## RhCuTe4 in P2/m, -1.6% uniaxial strain along [100]
DFT-r2SCAN results
remark: without LO-TO splitting
highest-frequency Γ mode without LO–TO splitting: 221 cm-1

## In4Sn in C2/m, +1.5% biaxial strain in the (001) plane
DFT-PBEsol results
volume: 26 Å³ per atom

## HfSeH2 in Pmn2_1, +1% uniaxial strain along [100]
PET-OMAD-S (machine-learned potential) results
remark: without LO-TO splitting
highest-frequency Γ mode without LO–TO splitting: 1389 cm-1

## CsC2O2 in C2/m, -2.4% uniaxial strain along [010]
DFT-r2SCAN results
maximum first-shell Cs–neighbour separation r_max: 3.185 Å
avg. transverse strain εT: 1.113 %

## Ba3B2Ti3O12 in P-62m, +0.8% biaxial strain in the (0001) plane
DFT-r2SCAN results
lattice parameter a: 8.870 Å
lattice constant c: 3.790 Å
ρ_calc: 4.946 g/cm³
average nearest-neighbour interatomic distance: 1.812 Å
minimum first-shell distance around Ba: 2.732 Å
maximum first-shell Ba–neighbour separation r_max: 3.293 Å
measured: unstrained Ba3B2Ti3O12 (P-62m): a = 8.738, c = 3.942 Å (diffraction)

## VS in P-6m2
DFT-PBEsol results
mean density of states in a window of roughly ±0.2 eV centred on EF: 0.720 states/eV per atom
avg. Fermi velocity vF: 3.614 10⁵ m/s
polycrystalline shear modulus in the Voigt-Reuss-Hill approximation: 132.5 GPa
Hill-averaged Young's modulus: 321.6 GPa
second-order elastic constant C11: 323.5 GPa
second-order elastic constant C12: 96.71 GPa

## CaMgGa3 in I-4m2
DFT-r2SCAN results
volume: 21 Å³ per atom

## Ga4AlP4As in Imm2, -0.8% biaxial strain in the (010) plane
DFT-PBEsol results
remark: doubtful
mean electronic dielectric constant ε∞: 10.53
static refractive index n(0) averaged over directions: 3.244

## RbBrF2 in R-3m, -0.75% biaxial strain in the (0001) plane
DFT-HSE06 results
computed bandgap energy: 4.6 eV

## BaSrBiInS5 in Cmc2_1
DFT-HSE06 results
remark: doubtful: it includes the strain energy of another functional's geometry
mixing enthalpy with respect to Cmc21 Ba2BiInS5 and Cmc21 Sr2BiInS5: 0.886 meV per atom

## InGa2Zn in Pmmm
optB88-vdW results
mean density of states in a window of roughly ±0.2 eV centred on EF: 0.372 states/eV per atom
avg. Fermi velocity vF: 9.973 10⁵ m/s

## Hf3Sb in Pm-3m
DFT-r2SCAN results
volume: 21 Å³ per atom

## V3FeO6 in R3
BEEF-vdW results
mean density of states in a window of roughly ±0.4 eV centred on EF: 0.886 states/eV per atom
spin polarisation near the Fermi level: 32.55 %
maximum local spin moment: 3.469 Bohr magnetons
mixing enthalpy with respect to R-3c Fe2O3 and R-3c V2O3: -34.62 meV per atom

## Ta3NbN4 in P-6m2
PET-MAD-S 1.6 (machine-learned potential) results
polycrystalline shear modulus in the Voigt-Reuss-Hill approximation: 221.0 GPa
Hill-averaged Young's modulus: 521.3 GPa
second-order elastic constant C11: 547.7 GPa
second-order elastic constant C12: 141.6 GPa
second-order elastic constant C13: 89.18 GPa
second-order elastic constant C33: 712.6 GPa

## Mg2CdHgTe4 in Pm
SevenNet-0 (machine-learned potential) results
remark: without LO-TO splitting
highest-frequency Γ mode without LO–TO splitting: 235 cm-1

## MgYAlSi2 in P3m1
PET-OMat-S (machine-learned potential) results
second-order elastic constant C44: 49.99 GPa
Poisson's ratio (Voigt–Reuss–Hill average): 0.223
longitudinal sound speed in the polycrystalline material: 6.308 km/s
speed of sound (shear waves, polycrystal): 3.768 km/s
Debye characteristic temperature from elastic data: 447.2 K